{"compound": "VSe", "space_group": "Fm-3m", "method": "DFT (PBEsol)", "remark": "not the ground state", "elastic constant C12 [GPa]": 27.22, "elastic constant C44 [GPa]": 1.27, "max. atomic spin moment ms [μB]": 2.429, "ν (Hill average)": 0.399}
{"compound": "ScPb2NbO6", "space_group": "P4/mmm", "method": "DFT (r2SCAN)", "average volume per atom [A^3/atom]": 13}
{"compound": "Ag2Cd", "space_group": "P63/mmc", "system": "lattice fixed to that of Cu2Cd", "method": "DFT (PBE)", "calculated Eg [eV]": 0.0}
{"compound": "Ba2ZrTiO6", "space_group": "P4/mmm", "system": "+1% uniaxial strain along [001]", "method": "MACE-MPA-0 (machine-learned potential)", "strain energy per atom [meV atom⁻¹]": 1.027, "axial stress under uniaxial loading (tensile positive) [GPa]": 2.269}
{"compound": "CaAl2ZrO6", "space_group": "P4/mmm", "method": "SevenNet-0 (machine-learned potential)", "min. optical phonon freq. at Γ (imag. as negative) [cm⁻¹]": -231.7}
{"compound": "CuCl", "system": "two-dimensional (2D) nanosheet", "method": "hybrid DFT (HSE06)", "calculated Eg [eV]": 3.3}
{"compound": "In8N7As", "space_group": "Cm", "system": "+2% biaxial strain in the (100) plane, other dimensions held", "method": "DFT (PBE)", "average nearest-neighbor distance [Å]": 2.235, "smallest first-neighbour distance of arsenic [Å]": 2.555, "distance from arsenic to the furthest atom in its first coordination sphere [Å]": 2.614}
{"compound": "ZrSi3O8", "space_group": "Fmm2", "system": "-1% uniaxial strain along [001]", "method": "HSE06@PBE", "calculated direct gap Eg,dir [eV]": 6.572}
{"compound": "PtTe2", "space_group": "P-3m1", "method": "vdW-DF-C09", "average volume per atom [A^3/atom]": 25, "experimental value": "volume 24.43 Å³/atom (diffraction)"}
{"compound": "tetragonal Pt2Si", "system": "+2.4% [100] uniaxial strain", "method": "DFT (PBEsol)", "average volume per atom [A^3/atom]": 15, "experimental value": "unstrained Pt2Si (I4/mmm): volume 15.49 Å³/atom (diffraction)"}
{"compound": "NbMoRhCo", "space_group": "Pmmm", "system": "external pressure of 7.5 GPa", "method": "DFT (PBE)", "lattice parameter a [Å]": 3.791, "lattice parameter b [Å]": 3.824, "unit-cell parameter c [Å]": 3.861, "theoretical density [g/cc]": 10.40, "average nearest-neighbor distance [Å]": 2.692}
{"compound": "MgSn3O4", "space_group": "P4mm", "method": "MACE-MPA-0+D3(BJ) (machine-learned potential)", "GH [GPa]": 18.24, "E_Hill [GPa]": 48.59, "elastic constant C11 [GPa]": 102.6, "elastic constant C12 [GPa]": 85.10, "elastic constant C13 [GPa]": 26.38, "elastic constant C33 [GPa]": 41.10}
{"compound": "YScInN3", "space_group": "P-3m1", "system": "P-3m1 atomic arrangement with 0% mixed pairs", "method": "DFT (PBEsol)", "theoretical density [g/cc]": 6.349, "average nearest-neighbor distance [Å]": 2.320, "lattice parameter a [Å]": 3.312, "unit-cell parameter c [Å]": 16.01}
{"compound": "Ca2TiSnO6", "space_group": "Amm2", "method": "DFT (r2SCAN)", "remark": "doubtful: it includes the strain energy of another functional's geometry", "heat of formation [eV per atom]": -2.9}
{"compound": "Ag4GeCS6", "space_group": "Cm", "method": "DFT (r2SCAN)", "remark": "doubtful", "orientationally averaged electronic relative permittivity εr,∞": 6.740, "n_avg (long-wavelength limit, mean over directions)": 2.596}
{"compound": "IrCuAl", "space_group": "C2/m", "system": "external pressure of 4 GPa", "method": "DFT (r2SCAN)", "average volume per atom [A^3/atom]": 13}
{"compound": "MnNi4", "space_group": "I4/mmm", "method": "PET-OMat-S (machine-learned potential)", "heat of formation [eV per atom]": 0.0}
{"compound": "ZrYAg6", "space_group": "R-3m", "method": "DFT (PBEsol)", "density of states N(E) averaged over approximately EF ± 0.2 eV [states/eV per atom]": 0.771}
{"compound": "Ge2SbGaS5", "space_group": "P3m1", "method": "DFT (PBEsol)", "remark": "doubtful: the gap is so narrow that the bands may be inverted", "electron band mass [m_0]": 0.26}
{"compound": "ScAgV2O6", "space_group": "I-42m", "method": "DFT (PBEsol)", "net magnetization [μ_B/atom]": 0.2}
{"compound": "W2SnS5Se", "system": "two-dimensional (2D) nanosheet", "method": "DFT (PBEsol)", "remark": "doubtful", "E_vac − E_CBM [eV]": 5.3}
{"compound": "Mg3FeF8", "space_group": "Cmmm", "method": "hybrid DFT (HSE06)", "calculated Eg [eV]": 4.4}
{"compound": "Ga2ScN3", "space_group": "P63mc", "system": "+2.4% uniaxial strain along [11-20], other dimensions held", "method": "DFT (PBE)", "average nearest-neighbor distance [Å]": 2.002, "smallest first-neighbour distance of gallium [Å]": 1.975, "distance from gallium to the furthest atom in its first coordination sphere [Å]": 2.037}
{"compound": "FeCoPdNi", "space_group": "Pmmm", "method": "DFT (r2SCAN)", "density of states N(E) averaged over approximately EF ± 0.2 eV [states/eV per atom]": 0.451, "degree of spin polarisation around EF [%]": -39.80, "max. atomic spin moment ms [μB]": 3.122}
{"compound": "ScInAl2N4", "space_group": "Pm", "system": "+3.6% uniaxial strain along [010]", "method": "PET-OMat-S (machine-learned potential)", "strain energy per atom [meV atom⁻¹]": 9.931, "axial stress under uniaxial loading (tensile positive) [GPa]": 6.777}
{"compound": "ZrCo6Ge6", "space_group": "P6/mmm", "system": "+1.6% biaxial strain in the (11-20) plane", "method": "PET-OMAD-S (machine-learned potential)", "average volume per atom [A^3/atom]": 13, "experimental value": "unstrained ZrCo6Ge6 (P6/mmm): volume 13.32 Å³/atom (diffraction)"}
{"compound": "Ni4MgGe", "space_group": "P-6m2", "method": "LAK", "density of states N(E) averaged over approximately EF ± 0.2 eV [states/eV per atom]": 0.623}
{"compound": "ordered ZnS0.5Se0.25Te0.25", "space_group": "P3m1", "system": "P3m1 atomic arrangement with 10% mixed pairs", "method": "DFT-LDA", "remark": "doubtful: it includes the strain energy of another functional's geometry", "heat of formation [eV per atom]": -0.6}
{"compound": "CuPt-ordered InAlP2", "space_group": "R3m", "method": "revTPSS", "average volume per atom [A^3/atom]": 23}
{"compound": "CoCuAl", "space_group": "I4mm", "method": "DFT (r2SCAN)", "mean carrier speed at the Fermi energy [10⁵ m/s]": 4.486}
{"compound": "IrPt7Si8", "space_group": "Pm", "system": "+3% biaxial strain in the (100) plane", "method": "DFT (r2SCAN)", "lattice parameter a [Å]": 5.437, "lattice parameter b [Å]": 7.413, "unit-cell parameter c [Å]": 6.151, "theoretical density [g/cc]": 11.94, "average nearest-neighbor distance [Å]": 2.418, "smallest first-neighbour distance of platinum [Å]": 2.406}
{"compound": "BaMg4Si3", "space_group": "P4/mmm", "method": "DFT (PBE)", "average volume per atom [A^3/atom]": 23, "experimental value": "volume 22.90 Å³/atom (293 K, diffraction)"}